Task: estimate the PET-OMat-S (machine-learned potential) result for ordered Mg0.4Cd0.4Hg0.2S (space group #156) (remark: without LO-TO splitting).
Answer: ω_max(Γ) 363 cm⁻¹

Task: estimate the PW91 result for ordered Cd0.5Zn0.5Se (space group #115) (remark: without LO-TO splitting).
Answer: ω_max(Γ) 185 cm⁻¹

Task: estimate the PET-OMAD-S (machine-learned potential) result for niobium(III) nitride (space group #225) (external pressure of 4 GPa) (remark: without LO-TO splitting).
Answer: ω_max(Γ) 450 cm⁻¹

Task: estimate the PBE+D3 result for a freestanding sheet of gallium monoarsenide (remark: without LO-TO splitting).
Answer: ω_max(Γ) 309 cm⁻¹

Q: What does MACE-MPA-0 (machine-learned potential) give for Ti3C2Ge MAX phase (+1.5% isotropic strain within the (0001) plane) (remark: without LO-TO splitting)?
A: The ω_max(Γ) is 652 cm⁻¹.
Experimentally, unstrained Ti3C2Ge (P63/mmc) has a highest zone-centre phonon of 664 cm⁻¹ (highest Raman-active mode, A1g, Raman spectroscopy).

Task: estimate the DFT-PBEsol result for CdHgSSe (space group P3m1) (remark: without LO-TO splitting).
Answer: ω_max(Γ) 250 cm⁻¹

Q: What does PET-OMat-S (machine-learned potential) give for La2ScAlO6 (space group P4/mmm) (remark: without LO-TO splitting)?
A: The ω_max(Γ) is 725 cm⁻¹.

Task: estimate the CHGNet 0.3.0 (machine-learned potential) result for Hf2Ag (space group I4/mmm) (+1.5% biaxial strain in the (001) plane) (remark: doubtful: it relaxed to a cell whose proportions differ from the given one's by over 8%; without LO-TO splitting).
Answer: ω_max(Γ) 125 cm⁻¹

Task: estimate the PET-OMat-S+D3(BJ) (machine-learned potential) result for ordered InTe0.5Se0.5 (space group #160) (remark: without LO-TO splitting).
Answer: ω_max(Γ) 208 cm⁻¹

Task: estimate the DFT-PBE result for rhombohedral KAsF6 (space group R-3) (-1.5% uniaxial strain along [11-20]) (remark: without LO-TO splitting).
Answer: ω_max(Γ) 642 cm⁻¹
Experimentally, unstrained KAsF6 (R-3) has a highest zone-centre phonon of 703 cm⁻¹ (powder, infrared absorption).

Task: estimate the PBE+D3(BJ) result for Cd2PCl (space group R3m) (remark: without LO-TO splitting).
Answer: ω_max(Γ) 296 cm⁻¹

Task: estimate the GFN1-xTB (tight binding) result for ordered AlP0.25As0.75 (space group #8) (in the Ga4PAs3 lattice) (remark: without LO-TO splitting).
Answer: ω_max(Γ) 332 cm⁻¹

Q: What does MS2 give for diamond cubic Si (space group Fd-3m) (remark: without LO-TO splitting)?
A: The ω_max(Γ) is 537 cm⁻¹.
In experiments on it, the highest zone-centre phonon is 521 cm⁻¹ (diamond, Raman scattering).

Q: What does DFT-PBE give for Cd2 Mg1 O6 Zn3 (space group #21) (remark: without LO-TO splitting)?
A: The ω_max(Γ) is 520 cm⁻¹.

Q: What does DFT-PBEsol give for In1 N4 Sc2 Y1 (space group #119) (remark: without LO-TO splitting)?
A: The ω_max(Γ) is 509 cm⁻¹.

Q: What does PET-OMAD-S+D3(BJ) (machine-learned potential) give for BaBrI (space group F-43m) (at 4 GPa) (remark: without LO-TO splitting)?
A: The ω_max(Γ) is 128 cm⁻¹.

Q: What does PET-OMat-S (machine-learned potential) give for B2 cobalt monoaluminide (space group #221) (remark: without LO-TO splitting)?
A: The ω_max(Γ) is 326 cm⁻¹.

Task: estimate the PET-MAD-S 1.6 (machine-learned potential) result for As2 Ga6 P1 Sb3 (space group #6) (remark: without LO-TO splitting).
Answer: ω_max(Γ) 326 cm⁻¹

Q: What does DFT-PBEsol give for a freestanding sheet of potassium bromide (remark: without LO-TO splitting)?
A: The ω_max(Γ) is 129 cm⁻¹.

Task: estimate the WC result for Ga1 O3 Sc1 (space group #167) (remark: without LO-TO splitting).
Answer: ω_max(Γ) 641 cm⁻¹

Task: estimate the MACE-MPA-0 (machine-learned potential) result for Li2 Nb1 Se7 Sr1 Ta1 (space group #65) (remark: without LO-TO splitting).
Answer: ω_max(Γ) 321 cm⁻¹

Task: estimate the DFT-r2SCAN result for hexagonal cadmium(II) telluride (external pressure of 1.5 GPa) (remark: without LO-TO splitting).
Answer: ω_max(Γ) 152 cm⁻¹
In the lab, CdTe (F-43m) at ambient pressure shows a highest zone-centre phonon of 141 cm⁻¹ (Raman scattering).

Q: What does MACE-MPA-0 (machine-learned potential) give for Au1 Bi2 Pt1 Sn6 (space group #5) (remark: without LO-TO splitting)?
A: The ω_max(Γ) is 123 cm⁻¹.

Task: estimate the PET-OMat-S (machine-learned potential) result for Ge5C3 (space group P-43m) (+2% uniaxial strain along [001]) (remark: without LO-TO splitting).
Answer: ω_max(Γ) 593 cm⁻¹

Q: What does PET-OMAD-S (machine-learned potential) give for InGaO3 (space group R3c) (remark: without LO-TO splitting)?
A: The ω_max(Γ) is 626 cm⁻¹.

Task: estimate the DFT-PBE result for Al1 Cu2 O4 Sc1 (space group #164) (remark: without LO-TO splitting).
Answer: ω_max(Γ) 732 cm⁻¹

Task: estimate the vdW-DF-C09 result for Cd1 Hf1 Mo1 O6 (space group #149) (remark: without LO-TO splitting).
Answer: ω_max(Γ) 742 cm⁻¹

Q: What does rSCAN give for platinum monogermanide (space group #216) (remark: without LO-TO splitting)?
A: The ω_max(Γ) is 231 cm⁻¹.

Q: What does DFT-r2SCAN give for Ir1 Sb1 Sc1 (space group #189) (remark: without LO-TO splitting)?
A: The ω_max(Γ) is 258 cm⁻¹.

Q: What does SevenNet-l3i5+D3(BJ) (machine-learned potential) give for Ge1 S1 Se1 (space group #156) (remark: without LO-TO splitting)?
A: The ω_max(Γ) is 323 cm⁻¹.

Q: What does PET-MAD-S 1.6 (machine-learned potential) give for ordered Zr0.5Ti0.5Si0.5Ge0.5 (space group #47) (remark: without LO-TO splitting)?
A: The ω_max(Γ) is 362 cm⁻¹.

Task: estimate the PET-OMat-S (machine-learned potential) result for Au3 Pd1 Sn4 (space group #10) (remark: without LO-TO splitting).
Answer: ω_max(Γ) 182 cm⁻¹